DFT results

LDA (VWN) gives an aluminum atom occupying a tin lattice site in URuSn (P31m, No. 157) (1 out of 9) an electronic density of states near the Fermi level (within about 0.4 eV) of 1.939 states/eV per atom, a spin polarization P close to the Fermi level of 53.52 %, a M_tot per cell of 11.28 Bohr magnetons and a max. atomic spin moment m_s of 1.420 Bohr magnetons.
PBEsol gives a (110) film of ErZn (about 7 Å thick, with Lu for the outermost Er) a max. atomic spin moment m_s of 2.478 Bohr magnetons.
PBEsol predicts that RhCu4Ag4 (I4/mmm) has an enthalpy of formation of 0.15 eV per atom.
PET-OMat-S (machine-learned potential) predicts that Au3In4Sn2 (I-4m2, No. 119) has a bulk elastic modulus of 45 GPa.
TM predicts that a copper atom occupying a gallium lattice site (6-fold site) in Ca2Ga2O5 (Ima2, No. 46) (1 out of 8) (remark: doubtful: it includes the strain energy of another functional's geometry) has an energy of substitution of 3.85 eV.
r²SCAN predicts that the (100) surface of Nb6MoRu (I4/mmm) (9.1 Å film) has a mean distance to the closest neighbouring atom of 2.703 Å, a film thickness measured between the outermost atomic centers of 6.841 Å and a minimum atomic pair distance r_min of 2.596 Å.
HSE06 predicts that a neutral rhodium monovacancy (next to 2 In and 10 Rh) in Rh7In (Fm-3m, No. 225) (32-site supercell) has an electronic density of states near the Fermi level (within about 0.4 eV) of 0.724 states/eV per atom.
optB88-vdW predicts that a bismuth atom occupying an antimony lattice site in ordered In0.75Ga0.25As0.5Sb0.5 (Pmm2, No. 25) (1 out of 8) (remark: doubtful: it includes the strain energy of another functional's geometry) has an energy of substitution of 0.41 eV.
r2SCAN+SOC predicts that a (11-20)-oriented surface of Ti2GaC MAX phase (P63/mmc, No. 194) (4.6 Å thick) has an electronic density of states near the Fermi level (within about 0.2 eV) of 0.677 states/eV per atom.
GAM gives a (100)-oriented surface of BeHg2Te3 (Cmc21, No. 36) (19.6 Å thick) a VBM depth below vacuum of 4.79 eV.
WC gives CaAuAl (P4/nmm) an electronic density of states near the Fermi level (within about 0.2 eV) of 0.516 states/eV per atom.
rMS-RPBEl gives Rb2PbSnGeSe4 (Cm, No. 8) (remark: doubtful: it includes the strain energy of another functional's geometry) an enthalpy of formation of -0.64 eV per atom.
r2SCAN+SOC predicts that a neutral scandium monovacancy (next to 7 Ir, 1 Pt and 6 Sc) in Sc6Ir5Pt (Cmmm, No. 65) (36-site supercell) has an electronic density of states near the Fermi level (within about 0.4 eV) of 0.310 states/eV per atom.
PBEsol gives a (10-10)-oriented surface of TaWCo4 (P-3m1, No. 164) (12.1 Å thick) a mean distance to the closest neighbouring atom of 2.398 Å, a film thickness measured between the outermost atomic centers of 10.89 Å and a minimum atomic pair distance r_min of 2.209 Å.
PET-OMAD-S (machine-learned potential) gives TiTaPtAl3 (Amm2, No. 38) an average volume per atom of 15.4 Å3/atom.
HSE06 predicts that the (101) surface of TlSe-type KInS2 (I4/mcm) (12.6 Å film) has a mean distance to the closest neighbouring atom of 2.633 Å, a film thickness measured between the outermost atomic centers of 11.22 Å and a minimum atomic pair distance r_min of 2.360 Å.
HSE06 predicts that a neutral Cu interstitial in Ge3Sb2SeTe5 (Cm) (33-atom cell) has an electronic density of states near the Fermi level (within about 0.4 eV) of 0.305 states/eV per atom.
MACE-MPA-0 (machine-learned potential) predicts that a neutral copper-on-magnesium antisite (13-fold site) in Mg4IrCu (P4/mmm, No. 123) (24-atom cell, chemical potentials of the pure elements) has a formation energy E_f of 0.73 eV.
PBEsol predicts that a potassium atom occupying a strontium lattice site in Sr2H3NO6 (P-62m, No. 189) (1 out of 4) has a M_tot per cell of 1 Bohr magnetons and a max. atomic spin moment m_s of 0.125 Bohr magnetons.
LAK gives ZrSe2 (Pca21) a conduction-band effective mass of 1.23 m_0.
PBEsol predicts that ordered ZrAuAl0.25Ga0.75 (P-43m, No. 215) has a double refraction (n_e − n_o) of 0.000.
PBEsol predicts that güggenite (MgCu2O3) has a lattice parameter a of 4.018 Å, a b-axis length of 9.332 Å and a lattice constant c of 3.188 Å. In the lab, it shows a = 4, b = 9.35, c = 3.19 Å (diffraction, on the paper's own axes).
HSE06 predicts that a (10-10)-oriented surface of LaAg3Zn2 (P63/mmc, No. 194) (3.9 Å thick) has an electron work function of 3.75 eV.
SevenNet-l3i5 (machine-learned potential) predicts that Hf2PtGa2 (C2/m, No. 12) (remark: without LO-TO splitting) has a highest phonon wavenumber at q = 0 (without LO–TO splitting) of 232 1/cm.
PBEsol predicts that the (110) surface of Nb5W3 (P4/mmm) (11.4 Å film) has an electronic density of states near the Fermi level (within about 0.2 eV) of 0.956 states/eV per atom.
LDA gives a nitrogen atom occupying an oxygen lattice site in LaYSbO2 (I4mm, No. 107) (1 out of 10) an electronic density of states near the Fermi level (within about 0.4 eV) of 0.185 states/eV per atom.
PET-OMat-S (machine-learned potential) gives Mg substituting for In in Ti2In (Cmcm) (1 in 12) an energy of substitution of 0.87 eV.
PET-MAD-S 1.6 (machine-learned potential) gives a (010)-oriented surface of ordered Mg0.5Zn0.5S0.75Te0.25 (Cm, No. 8) (4.0 Å thick) a surface energy σ of 0.36 J/m2.
PBEsol predicts that IrCo2NiGa4 (R-3m, No. 166) has a min. optical phonon freq. at Γ (imag. as negative) of 79.76 1/cm.
PBEsol+DMFT gives Mn2Sn3O8 (C2/m) a largest long-lived d-shell local moment in the paramagnetic state of 4.872 Bohr magnetons and a largest equal-time local magnetic moment of any d shell of 4.885 Bohr magnetons.
rVV10 gives a neutral niobium monovacancy (5-fold site) in LuAlNb2O8 (P1, No. 1) (36-site supercell) (remark: doubtful) a calculated largest spacing between adjacent energy levels near the Fermi level of 2.088 eV.
LDA gives the (100) surface of YB (Cmcm) (8.8 Å film) an electronic density of states near the Fermi level (within about 0.2 eV) of 0.694 states/eV per atom.